DFT results

* In3La in Pm-3m: PW91 c44 29.22 GPa, Hill-averaged Poisson ratio 0.271, polycrystalline longitudinal sound velocity 3.453 km s⁻¹, transverse sound velocity vt of the polycrystalline aggregate 1.935 km s⁻¹, Debye temperature (elastic) 212.2 K [experiment: Debye temperature 170 K (AuCu3 type, calorimetric, fit to heat capacity over 7-300 K)]
* ZnCdTe2 in P3m1: Stillinger-Weber (force field) softest optical mode frequency at q = 0 (negative if unstable) 54.02 cm⁻¹
* Au2PtNi in P-6m2, keeping the PdPtAu2 lattice: LDA mean nearest-neighbour (NN) spacing 2.717 Å, average Ni-site bond length (12 nearest neighbors) 2.735 Å
* Pb2GeSn in P-4m2: vdW-DF-cx heat of formation 0.3 eV per atom
* 4H diamond (C): r2SCAN calculated smallest valence-to-conduction band gap at the same k-point 5.539 eV [experiment: C (diamond, Fd-3m): smallest direct gap 7.02 eV (single crystal, 295 K, type IIb, optical)]
* In2Cu in Fm-3m, +0.8% uniaxial strain along [001]: PET-OMat-S (machine-learned potential) (remark: without LO-TO splitting) highest phonon wavenumber at q = 0 (without LO–TO splitting) 139 cm⁻¹
* TiAg2Cs2Te4 in P4_2/mcm: PET-MAD-S 1.6 (machine-learned potential) (remark: without LO-TO splitting) highest phonon wavenumber at q = 0 (without LO–TO splitting) 278 cm⁻¹
* AlGa3As4 in Cm, [001] axis strained uniaxially by +1.5%: GLLB-SC calculated Eg 1.2 eV [experiment: Ga0.75Al0.25As (alloy, F-43m): band gap 1.81 eV (film, 300 K, direct, reflectivity)]
* InErLi2 in Fm-3m: LDA (remark: doubtful) DOS near EF (about ±0.2 eV) 4.429 states/eV per atom, ⟨vF⟩ 0.521 10⁵ m/s
* NiCoRuSi6 in Imm2, ε_biax = -1% in the (001) plane: PBE volume 14 Å^3/atom
* HfNbCr2Mo4 in P4/mmm: rSCAN (remark: doubtful: the average over energy may be far from the value at the Fermi level itself, and can even change the other way) DOS near EF (about ±0.2 eV) 0.684 states/eV per atom
* Si4CSn3 in Pm, +3% uniaxial strain along [010]: LDA DOS near EF (about ±0.2 eV) 0.119 states/eV per atom, strain energy 4.489 meV atom⁻¹, σ_uniaxial (tensile > 0) 2.293 GPa
* CdMgSTe in R3m, ε_biax = -1% in the (11-20) plane: PBE (remark: without LO-TO splitting) highest phonon wavenumber at q = 0 (without LO–TO splitting) 264 cm⁻¹
* Sn3Sr2BaO6 in C2, ε_biax = -3.6% in the (001) plane: PET-OMat-S (machine-learned potential) strain energy 10.18 meV atom⁻¹, direction-averaged in-plane stress σip (positive for tension) -2.549 GPa
* orthorhombic RuB2, [001] axis strained uniaxially by -1%: PBEsol DOS near EF (about ±0.2 eV) 0.217 states/eV per atom, strain energy 1.877 meV atom⁻¹, σ_uniaxial (tensile > 0) -6.993 GPa
* InGa4AlN6 in P3m1: LDA calculated smallest valence-to-conduction band gap at the same k-point 0.789 eV
* Zn3HgSe2Te2 in Pmm2, +1.5% axial strain along [100] at fixed cross-section: PBE0@PBE calculated Eg 1.9 eV
* AlB5N5P in P3m1: LDA (remark: doubtful: it includes the strain energy of another functional's geometry) heat of formation -0.5 eV per atom
* SnGeO2 in P4/nmm, ε_biax = -1.5% in the (001) plane: LDA (VWN) calculated Eg 0.7 eV
* Ti2PtNiSn2 in R3m, on the lattice of Zr2PtNiSn2: PBE calculated Eg 0.6 eV
* rutile SnO2, ε_biax = +1.5% in the (110) plane: rigid-ion Morse (force field) volume 12 Å^3/atom [experiment: unstrained SnO2 (P42/mnm): volume 11.91 Å³/atom (diffraction)]
* PtPdTe2 in P-3m1, at 1 GPa: PBEsol unit-cell edge length a 4.193 Å, cell length c 5.589 Å, crystal density 10.86 g/cm³, mean nearest-neighbour (NN) spacing 2.782 Å, shortest bond length from Pd to its first coordination sphere 2.794 Å, longest Pd bond length in the first coordination shell 2.813 Å
* HfO2 in C2/m: PBE mean first-shell distance ⟨R⟩ for the Hf site 2.085 Å
* MoS3, sheet, -0.5% in-plane biaxial strain: HSE06 (remark: doubtful: the cell may not be fully relaxed) EA 5.5 eV
* Cu3VTi2 in P3m1, at 2 GPa: rev-vdW-DF2 DOS near EF (about ±0.2 eV) 0.867 states/eV per atom
* C7Si5 in P3m1: PBE volume 10 Å^3/atom
* CrLaGe3 in P6_3/mmc, [11-20] axis strained uniaxially by -1.5%: vdW-DF-cx DOS near EF (about ±0.2 eV) 0.394 states/eV per atom, spin polarization near the Fermi level -39.30 %, max. atomic spin moment ms 1.526 μB [experiment: unstrained CrLaGe3 (hexagonal BaNiO3-type, P63/mmc): ordered moment 1.25 μB (for Cr)]
* GaAlInScN4 in Imma, ε_biax = -1.6% in the (010) plane: PET-OMat-S (machine-learned potential) volume 10 Å^3/atom
* ScGaN2 in Cm: PBE average Sc-site bond length (4 nearest neighbors) 2.089 Å
* AlN in Fm-3m, at 3 GPa: PW91 volume 8 Å^3/atom [experiment: AlN (P63mc) at ambient pressure: volume 10.43 Å³/atom (diffraction)]
* CuF2, sheet, keeping the AgF2 lattice: PBE+U max. atomic spin moment ms 0.824 μB
* Al2GaPAs2 in P3m1, at 3 GPa: PBEsol volume 21 Å^3/atom